Calculations on HfZr3O8 in P-4m2 (-1.6% biaxial strain in the (001) plane) with GGA-PBEsol (remark: doubtful) yield a hole effective mass (harmonic mean over directions) of 1.165 mₑ.
With EAM (force field), we obtain for Co₃Cu in Pmmm a modulus of rigidity (Hill average) of 62.02 GPa, a VRH Young's modulus of 165.3 GPa, a ν (Hill average) of 0.333, a vL (polycrystal) of 5.296 km/s, an isotropic aggregate VS of 2.651 km/s and a Debye temperature derived from elastic moduli of 394.4 K.
Calculations on PtNiAl₃ in P3m1 with GGA-PBEsol (remark: without LO-TO splitting) yield a highest-frequency Γ mode without LO–TO splitting of 383 cm-1.
Calculations on In₂PAs in P3m1 with PBE0 yield a theoretical smallest valence-to-conduction band gap at the same k-point of 1.236 eV.
Calculations on Al₃B₅N₈ in Cm with optB88-vdW yield a theoretical smallest valence-to-conduction band gap at the same k-point of 3.476 eV.
With GGA-PBE, we obtain for CoFe in Fd3̄m an E_f of 0.06 eV per atom.
With HSE, we obtain for Ga₂BP₃ in P3m1 (under 1.5 GPa) a theoretical smallest valence-to-conduction band gap at the same k-point of 1.780 eV.
Calculations on TaPtSe₂Te₂ in Pm with GGA-PBE yield an electronic DOS in a window of about ±0.2 eV centered on the Fermi energy of 0.582 states/eV per atom.
With GGA-PBE, we obtain for ZrO₂ in Pa3̄ (under 8 GPa) a lattice constant a of 5.168 Å, a density of 5.929 g/cc, a ⟨dNN⟩ of 2.112 Å and a mean distance between the zirconium site and the 6 closest atoms of 2.112 Å. Experiment gives ZrO2 (phase not stated) at ambient pressure a density of 5.76 g/cm³.
Calculations on SnSiO₄ in P4̄2₁m ((001) biaxial strain, ε∥ = +1.5%, ε⊥ = 0) with GGA-PBE yield a hole effective mass (harmonic mean over directions) of 1.645 mₑ, a strain energy of 4.901 meV atom⁻¹ and a ⟨σ∥⟩ (tension positive) of 5.352 GPa.
With r²SCAN, we obtain for Ca₂Co₂O₅ in Pbam an atomic volume of 11.1 Å³/atom. Experimentally, Ca2Co2O5 (Pbcm) has a volume of 11.94 Å³/atom (100 K, diffraction).
With LDA, we obtain for WMoNi₂ in Pmm2 an electronic DOS in a window of about ±0.2 eV centered on the Fermi energy of 0.846 states/eV per atom.
With GGA-PBEsol, we obtain for VW₂N₃ in P6̄m2 a lattice constant a of 2.819 Å, a c-axis lattice parameter of 8.337 Å, a density of 13.33 g/cc and a ⟨dNN⟩ of 2.129 Å.
With PET-OMat-S (machine-learned potential), we obtain for RuGe in Pm3̄m (-2.4% [001] uniaxial strain) a lowest optical-branch frequency at the BZ center (negative for an imaginary mode) of 161.7 cm-1.
With LDA, we obtain for Ga2TeSe in P-6m2 (-3% biaxial strain in the (0001) plane) a hole effective mass (harmonic mean over directions) of 0.211 mₑ.
With PET-OMat-S+D3(BJ) (machine-learned potential), we obtain for BiSbSe₃ in Pnma an E_f of -0.33 eV per atom.
With SevenNet-0 (machine-learned potential), we obtain for BAl₅As₆ in Pmm2 an atomic volume of 21.8 Å³/atom.
With GGA-PBE, we obtain for body-centered cubic Ti a density of 4.625 g/cc, a ⟨dNN⟩ of 2.816 Å, a lattice constant a of 3.251 Å and a mean distance between the titanium site and the 8 closest atoms of 2.816 Å. In experiments on it, the density is 4.4 g/cm³ (β, bcc, high-temperature phase) and a = 3.307 Å (β).
With r²SCAN, we obtain for Ag3Cu4Al3 in P3m1 (+4.5% biaxial strain in the (0001) plane) (remark: doubtful) a strain energy of 28.18 meV atom⁻¹.
Calculations on Ti₄ZrN₅ in Immm with GGA-PBE yield an E_f of -1.67 eV per atom.
With GGA-PBE, we obtain for MgCdCu2O4 in Pm (remark: doubtful: the cell may not be fully relaxed) a net magnetic moment μ of 0.21 μB per atom.
With GGA-PBEsol, we obtain for wurtzite InN in P6₃mc (biaxially strained by -2.25% in the (112̄0) plane) (remark: without LO-TO splitting) a highest-frequency Γ mode without LO–TO splitting of 574 cm-1. Measurements on InN (F-43m) find a highest zone-centre phonon of 457 cm⁻¹ (film, Raman scattering).
Calculations on AsSb₃Se₃Te₃ in Cm with PBE+D3(BJ) yield a density of 6.197 g/cc, a ⟨dNN⟩ of 2.707 Å, a lattice constant a of 14.36 Å, a b of 4.033 Å, a c-axis lattice parameter of 9.827 Å and an angle β between the conventional lattice vectors a and c of 93.39 deg.
Calculations on Pt₃Cu₃SnSb in Pmm2 with GGA-PBE yield an atomic volume of 16.0 Å³/atom.